{"formula": "ordered MgTe0.25S0.75", "sg": "#31", "xc": "HSE", "calculated energy gap [eV]": 3.75}
{"formula": "eulytite (Bi4Si3O12)", "xc": "r²SCAN", "calculated energy gap [eV]": 4.56, "measured": "optical gap 4.35 eV (single crystal, transmission cut-off wavelength)"}
{"formula": "RbRu2O6", "sg": "#162", "xc": "r²SCAN", "calculated energy gap [eV]": 0.00}
{"formula": "Sc2AlN", "sg": "#15", "xc": "HSE", "calculated energy gap [eV]": 0.00}